First-principles data

At the PET-OMat-S (machine-learned potential) level, tetragonal MgPd$_{5}$Sn in P4/mmm shows a volume of 17.4 Å³ per atom.
According to DFT (PBEsol), Ba2UCrO6 in P4/mmm (P4/mmm order with 33% unlike pairs) has a volume of 14.4 Å³ per atom.
At the MACE-MPA-0 (machine-learned potential) level, GaAl6NAs6 in Cm shows a volume of 21.2 Å³ per atom.
At the r2SCAN+D3(BJ) level, monoclinic C$_{10}$H$_{4}$Cl$_{2}$N$_{4}$Se$_{4}$ in P2$_{1}$/c shows a volume of 14.5 Å³ per atom.
At the MACE-MPA-0 (machine-learned potential) level, CoInNi4 in Pm shows a volume of 12.5 Å³ per atom.
According to DFT (PBEsol), Nb3V3Fe2 in Fmmm (Fmmm order with 75% unlike pairs) has a volume of 13.8 Å³ per atom.
At the r2SCAN+rVV10 level, Mg2Ge5ZnO8 in P4mm (at 2 GPa) shows a volume of 13.0 Å³ per atom.
According to DFT (PBEsol), monoclinic Ta$_{2}$Se in C2/m has a volume of 18.0 Å³ per atom. In the lab, Ta2Se (P4/nmm) shows a volume of 18.67 Å³/atom (diffraction).